DFT results

* monoclinic Cd3Sn2Se2Te3 (C2/m, #12), biaxially strained by -0.75% in the (001) plane: DFT (PBEsol) V/N 26.5 Å^3/atom
* hexagonal Co4PdPt3 (P-6m2, #187): MACE-MPA-0 (machine-learned potential) V/N 13.6 Å^3/atom
* orthorhombic EuZnIn (Imm2, #44), biaxially strained by +0.8% in the (001) plane: DFT (PBEsol) V/N 24.0 Å^3/atom
* orthorhombic Br (Cmce, #64): r2SCAN+D3(BJ) V/N 31.1 Å^3/atom; vs measured: volume 32.57 Å³/atom (123 K, diffraction)
* orthorhombic CuAsS (Pbcn, #60): DFT (PBEsol) V/N 18.8 Å^3/atom; vs measured: CuAsS (Pnma): volume 19.37 Å³/atom (diffraction)
* cubic Fe3Al (Fm-3m, #225), under uniaxial strain of +0.75% in the [110] direction: DFT (PBEsol) V/N 11.4 Å^3/atom
* Ga2Al3PAs4 (Imm2): GFN1-xTB (tight binding) V/N 22.3 Å^3/atom
* tetragonal CaIr2In7 (I4/mmm, #139): HSE06 hybrid DFT V/N 22.8 Å^3/atom
* KAlO2 (Pbca), -1.6% biaxial strain in the (001) plane: r2SCAN meta-GGA V/N 14.0 Å^3/atom; vs measured: unstrained KAlO2 (Pbca): volume 14.35 Å³/atom (300 K, diffraction)
* monoclinic Co5Cu (P2/m, #10), biaxially strained by -3% in the (010) plane: DFT (PBEsol) V/N 10.2 Å^3/atom
* Ti4NiGaN2 (P-6m2): PET-OMat-S (machine-learned potential) V/N 12.5 Å^3/atom
* TlScF6 (R-3): HSE06 hybrid DFT V/N 17.4 Å^3/atom
* rhombohedral KNaBeGeF6 (R3, #146): r2SCAN meta-GGA V/N 15.9 Å^3/atom
* LaAuTe2 (Pnnm): MACE-MPA-0 (machine-learned potential) (remark: doubtful: it relaxed to a cell whose proportions differ from the given one's by over 8%) V/N 35.2 Å^3/atom
* SnZrSe4 (C2/m): rev-vdW-DF2 V/N 26.4 Å^3/atom
* monoclinic RbAgCdS2 (P2/c, #13): PET-OMAD-S (machine-learned potential) V/N 26.0 Å^3/atom